Na3MoO3F3 (R3)
functional: GGA-PBEsol
static relative permittivity: 6.6

SnCdO3 (No. 11)
functional: GGA-PBEsol
remark: doubtful
static relative permittivity: 10.4

TaCa2RbO5 (No. 71)
functional: r²SCAN
static relative permittivity: 21.5

IrAsSe (No. 198)
functional: GGA-PBEsol
static relative permittivity: 21.6

B8 MgTe, shear strain of +4.5% between the [1-100] and [11-20] directions
functional: GGA-PBEsol
static relative permittivity: 19.1
expt.: unstrained MgTe (β, wurtzite, P63mc): static permittivity 6.1

scheelite-type VYO4, uniaxial [001] strain of +2%, laterally clamped
functional: r²SCAN
static relative permittivity: 16.2
expt.: unstrained VYO4 (I41/amd): static permittivity 9.9 (polycrystal, microwave dielectric measurement)

Zn2LiNaK2Te4 (No. 21)
functional: GGA-PBEsol
static relative permittivity: 14.9

CdPb3Ga4O10 (P1)
functional: GGA-PBEsol
static relative permittivity: 20.0